First-principles data

Q: What does r2SCAN meta-GGA give for Zr2B2C in R-3m, No. 166?
A: The calculated bandgap energy is 0.0 eV.

Task: estimate the HSE06 hybrid DFT result for TaS2Cl2 in P-1.
Answer: calculated Eg (direct) 2.57 eV

Q: What does r2SCAN meta-GGA give for the (0001) facet of Hf5Tl2B8 in P-6m2, No. 187?
A: The E_vac − EF is 4.2 eV.

Task: estimate the r2SCAN meta-GGA result for YZr15O12N13 in R3, No. 146.
Answer: calculated bandgap energy 2.3 eV

Q: What does r2SCAN meta-GGA give for Ti2GeSi3 in Amm2?
A: The formation enthalpy is -0.5 eV atom⁻¹.

Task: estimate the r2SCAN meta-GGA result for Cd3Al2Ge3O12 in Ia-3d.
Answer: net magnetic moment μ 0.0 Bohr magnetons per atom

Task: estimate the r²SCAN+rVV10 result for Cd14TiSe16 in Pma2, No. 28.
Answer: net magnetic moment μ 0.0 Bohr magnetons per atom

Q: What does r2SCAN meta-GGA give for Ta4NbRe5 in I4/mmm, No. 139?
A: The ρ is 17.92 g/cc, the E_compound − E_competing phases is 0 meV per atom, the E_coh per atom is 8.07 eV atom⁻¹ and the electronic DOS g(EF) is 0.22 per eV per atom.

Task: estimate the HSE06 hybrid DFT result for InS in I4/mmm.
Answer: calculated bandgap energy 0.6 eV
Experimentally, InS (Pnnm) has a band gap of 1.9 eV (single crystal, 300 K, optical measurements).

Q: What does r2SCAN meta-GGA give for Hf5Ge3Si in P6_3/mcm, No. 193?
A: The calculated bandgap energy is 0.0 eV.

Q: What does r2SCAN meta-GGA give for the (110) facet of Ca3SiO in Pm-3m, No. 221 (remark: may be polar)?
A: The surface energy per unit area is 1.5 J/m².

Task: estimate the r2SCAN meta-GGA result for Sc2Be17 in R-3m, No. 166 (elements: metals).
Answer: lowest formation energy of an AB + BA antisite defect pair 3.87 eV